Computed values

- rock-salt TiC (Fm-3m): DFT-PBEsol cell volume per atom 9.9 Å^3/atom; vs lab value: volume = 10.13 Å³/atom (diffraction)
- Pt3Si (Pm-3m): DFT-HSE06 minimum optical phonon frequency ω_min at the Γ point (imaginary modes negative) -123.4 cm⁻¹
- Ca2As3PN8 (P1): DFT-r2SCAN cell volume per atom 13.3 Å^3/atom
- La2Pd2SnAs (P-6m2), pressurized to 2 GPa: DFT-HSE06 cell volume per atom 23.7 Å^3/atom
- Ba2SrS3 (Immm): v2-sregTM (remark: doubtful) electron effective mass 0.44 m_0
- Mg2Cd2Se2TeS (P1): DFT-PBEsol electron effective mass 0.15 m_0
- Ga4Sn2TeS (I-4): evGW@r²SCAN computed electronic band gap 0.73 eV
- Mg5S3Te2 (Imm2): DFT-PBEsol highest Γ-point phonon frequency of the simulation cell 360.4 cm⁻¹